Simulation summary

Compound, Symmetry, Case, experiment, Functional, Remark, Result
rutile-type PdF₂, -, "(100) face, slab thickness = 12.0 Å", -, vdW-DF-cx, -, electron work function 6.72 eV
BaTeS₂, P4̄2₁m, "(100) face, slab thickness = 14.4 Å", -, PW91, -, VBM depth below vacuum 5.30 eV
ordered Ga₀.₂Al₀.₈Sb, Imm2, "(100) face, slab thickness = 8.7 Å", -, SCAN, -, electron affinity (EA) 4.09 eV
HfTiS₂Se₂, -, "sheet, -1.6% in-plane biaxial strain", -, DFT (LDA), -, electron work function 5.63 eV
In, -, "(001) film, thickness of about 11 Å, with substitution of the outermost In by Ag", -, DFT-PBE, -, electron work function 4.14 eV
CdBiO₂Cl, -, sheet, -, PBEsol+D3, -, VBM depth below vacuum 6.85 eV
W₅MoN₆, Pmm2, "neutral vacant nitrogen site (Va_{N}) (site 3 of 4), 24 atoms per supercell, pure elements as reference", -, revPBE, doubtful: it includes the strain energy of another functional's geometry, formation energy E_f 0.13 eV
Zr₂TiSiO₈, I4̄m2, -, -, DFT-PBE, -, static dielectric constant 18.6
TaNbCN, Imm2, "(100) face, slab thickness = 6.0 Å", -, DFT-PBE, -, density of states within about 0.2 eV of the Fermi energy 0.624 states/eV per atom
BaSi2, P6/mmm, "(11-20) surface, 4.1 Å film", -, DFT-PBEsol, -, density of states within about 0.2 eV of the Fermi energy 0.389 states/eV per atom
FeAl, -, "(110) film, thickness of about 8 Å, with substitution of the outermost Al by Co", -, DFT-r2SCAN, doubtful, electron work function 5.00 eV
Ca₂ZnSn, Amm2, "(010) face, slab thickness = 4.4 Å", -, DFT-PBE, doubtful, density of states within about 0.2 eV of the Fermi energy 0.231 states/eV per atom
ordered Ge₀.₅Si₂.₅N₄, Pm, "boron-on-silicon substitution (B_{Si}) (site 1 of 5), 1 out of 10", -, DFT-PBEsol, doubtful, net magnetic moment of the simulation cell (spin only) 0.421 μB; max. atomic spin moment ms 0.061 μB
ordered Sc₀.₆Al₀.₄N, C2/m, -, -, DFT-PBE, doubtful: it includes the strain energy of another functional's geometry, formation energy -1.57 eV per atom
MoSeTe, Pmma, "indium-on-molybdenum substitution (In_{Mo}) (next to 2 Se and 4 Te), 1 out of 8", -, PBE+D3(BJ), -, theoretical HOMO-LUMO energy gap ΔEHL 0.000 eV
δ′-LiAl₃, Pm3̄m, "(311) face, slab thickness = 12.1 Å", -, DFT-r2SCAN, -, electron work function 4.02 eV
ordered Ta₀.₂₅Nb₀.₇₅N, Imm2, -, -, DFT-r2SCAN, -, density of states within about 0.2 eV of the Fermi energy 0.170 states/eV per atom
Hf2GaSb3, P-4m2, "neutral Sb vacancy (8-fold site), 24-atom cell", -, DFT-PBE, -, density of states within about 0.4 eV of the Fermi energy 0.464 states/eV per atom
monoclinic Ag₂Te, -, "neutral vacant silver site (Va_{Ag}) (10-fold site), tellurium-rich, 24 atoms/cell", -, DFT-r2SCAN, -, formation energy E_f 0.24 eV
Cd2Sn2AsP3, C2, -, -, PET-OMAD-S (machine-learned potential), -, compression modulus 60 GPa
ordered Ga₀.₅Al₁.₅O₃, R3, "tin-on-aluminum substitution (Sn_{Al}) (site 1 of 3), 1 out of 12", -, LAK, doubtful: it includes the strain energy of another functional's geometry, ΔE_sub 7.10 eV
high-temperature tetragonal NbPO₅, -, "neutral vacant phosphorus site (Va_{P}), 28 atoms per supercell, pure elements as reference", -, MACE-MPA-0 (machine-learned potential), -, formation energy E_f 14.72 eV
ordered Hg₀.₅Zn₀.₅Cl₂, -, sheet, -, HSE03, -, electron affinity (EA) 4.69 eV
Ga₄AlP₄As, Imm2, -, -, DFT-PBEsol, -, hole effective mass (harmonic mean over directions) 0.211 m0; polycrystalline shear modulus in the Voigt-Reuss-Hill approximation 49.62 GPa; Young's modulus E in the Hill approximation 123.9 GPa; ν (Hill average) 0.248; Vickers hardness HV from an empirical formula 7.493 GPa
Ru₃Sb, Pm3̄m, "neutral antimony on the ruthenium site (Sb_{Ru}), 32-atom host supercell", -, DFT-r2SCAN, -, density of states within about 0.4 eV of the Fermi energy 1.315 states/eV per atom
hcp Mg, P6₃/mmc, "neutral magnesium interstitial (Mgᵢ), 36-atom host supercell", -, DFT-PBEsol, -, density of states within about 0.4 eV of the Fermi energy 0.385 states/eV per atom
ordered Ge₀.₂₅Si₀.₇₅, Fmm2, "arsenic-on-germanium substitution (As_{Ge}), 1 out of 8", -, vdW-DF2, doubtful: it includes the strain energy of another functional's geometry, ΔE_sub 0.51 eV
PtNi7, C2/m, "Pd substituting for Ni (site 4 of 4), 7.14% Pd", -, DFT-r2SCAN, -, density of states within about 0.4 eV of the Fermi energy 1.109 states/eV per atom; spin polarization near EF -71.92 %; net magnetic moment of the simulation cell (spin only) 10.95 μB; max. atomic spin moment ms 0.888 μB
ordered Hf₀.₅Zr₀.₅O₂, Pc, "neutral vacant oxygen site (Va_{O}) (site 1 of 4), 24 atoms per supercell, pure elements as reference", -, SevenNet-l3i5 (machine-learned potential), -, formation energy E_f 6.62 eV
vacancy-ordered double perovskite Cs₂SnCl₆, -, "(111) face, slab thickness = 18.6 Å", "bulk Cs2SnCl6 (Fm-3m): optical gap = 4.39 eV (powder, UV-vis absorption edge)", DFT-PBE, -, theoretical VBM–CBM gap 2.65 eV
Au₃In₃Sb₂, Pmm2, -, -, DFT-PBEsol, -, density of states within about 0.4 eV of the Fermi energy 0.404 states/eV per atom
HfTiGe₂Si₂, F222, "(110) face, slab thickness = 6.5 Å", -, DFT (LDA), doubtful: it includes the strain energy of another functional's geometry, surface energy per unit area 1.89 J/m^2